{"compound": "orthorhombic Ag1 Cu2 Ga1 S4", "space_group": "Pmn2₁, no. 31", "system": "-3% uniaxial strain parallel to [001]", "method": "DFT (r2SCAN)", "optical reflectance for 589 nm light [%]": 3.719, "real refractive index (589 nm)": 1.266, "589 nm extinction coefficient": 0.353, "real refractive index (193 nm)": 2.275, "193 nm extinction coefficient": 1.360}
{"compound": "monoclinic Al7 Ca2 Cd1 Ir2", "space_group": "P2/m, no. 10", "method": "PET-MAD-S 1.6 (machine-learned potential)", "shear modulus (VRH average) [GPa]": 49.61, "Young's modulus (Voigt–Reuss–Hill average) [GPa]": 122.7, "Poisson's ratio (Hill)": 0.236, "polycrystalline longitudinal elastic wave velocity v_l [km/s]": 5.139, "polycrystalline transverse sound velocity [km/s]": 3.019, "Debye temperature from elastic constants [K]": 370.4}
{"compound": "hexagonal Ga1 Ni1 Ta1", "space_group": "P6̄2m, no. 189", "system": "+2% (0001) biaxial strain, out-of-plane dimension fixed", "method": "DFT (r2SCAN)", "DOS near E_F (about ±0.2 eV) [states/eV per atom]": 0.459, "strain-induced change in total energy [meV per atom]": 14.43, "average in-plane normal stress (+ tensile, − compressive) [GPa]": 8.035}
{"compound": "trigonal Ag1 Al1 Mo2 O8", "space_group": "P3̄m1, no. 164", "system": "using the ScAgMo₂O₈ cell parameters", "method": "hybrid DFT (HSE06)", "electron effective mass [m0]": 2.23}
{"compound": "orthorhombic Li3 Np1 S4", "space_group": "Pmmm, no. 47", "method": "hybrid DFT (HSE06)", "remark": "doubtful: it includes the strain energy of another functional's geometry", "total-energy difference E − E(ordered Fmmm) [meV per atom]": 115.9}
{"compound": "scheelite-type CaMoO4", "space_group": "I41/a", "observed": "bulk modulus = 80 GPa", "method": "rVV10", "bulk modulus K [GPa]": 84}
{"compound": "orthorhombic F2 Te1 Th1", "space_group": "Pmmn, no. 59", "method": "hybrid DFT (HSE06)", "optical absorption threshold at 10 per micron [eV]": 2.415, "optical reflectance for 589 nm light [%]": 25.21, "real refractive index (589 nm)": 3.017, "589 nm extinction coefficient": 0.011, "real refractive index (193 nm)": 2.258, "193 nm extinction coefficient": 1.891}
{"compound": "rhombohedral Bi2 S4 Sc1", "space_group": "R3̄m, no. 166", "method": "rVV10", "ΔH_f [eV per atom]": -0.9}
{"compound": "trigonal Au1 F6 Li1 Na1", "space_group": "P3̄1c, no. 163", "method": "DFT (r2SCAN)", "theoretical band gap [eV]": 0.0}
{"compound": "tetragonal Fe1 Ir1 Zr2", "space_group": "P4/mmm, no. 123", "system": "UUD spin structure", "method": "DFT-LDA", "DOS near E_F (about ±0.4 eV) [states/eV per atom]": 0.781, "spin polarisation of the electronic states near the Fermi level [%]": 8.25, "largest local spin magnetic moment μ_spin [Bohr magnetons]": 1.177}
{"compound": "monoclinic Cr2 Ta5", "space_group": "C2/m, no. 12", "method": "DFT (r2SCAN)", "average volume per atom [Å3/atom]": 16}
{"compound": "orthorhombic Pd5 V1", "space_group": "Cmmm, no. 65", "system": "-2.4% (100) biaxial strain, out-of-plane dimension fixed", "method": "PBEsol+DMFT", "largest screened d-shell local moment in the paramagnetic phase [Bohr magnetons]": 0.937, "max. instantaneous d moment [Bohr magnetons]": 2.098, "quasiparticle mass enhancement": 1.572}
{"compound": "monoclinic Co3 Cu4 Pt1", "space_group": "P2/m, no. 10", "method": "PET-OMat-S (machine-learned potential)", "average volume per atom [Å3/atom]": 12}
{"compound": "C6H6F8O6", "space_group": "C2/c", "system": "at 2 GPa", "observed": "C6H6F8O6 (C2/c) at ambient pressure: volume = 11.06 Å³/atom (293 K, diffraction)", "method": "DFT-LDA", "average volume per atom [Å3/atom]": 9}
{"compound": "hexagonal Ag1 C2 Li1", "space_group": "P6̄m2, no. 187", "system": "under biaxial strain of +3% in the (0001) plane", "method": "HSE12", "electron effective mass [m0]": 0.37}
{"compound": "trigonal C1 I2 La2", "space_group": "P3̄m1, no. 164", "system": "using the Y₂CI₂ cell parameters", "method": "r2SCAN+D3(BJ)", "bulk modulus K [GPa]": 76}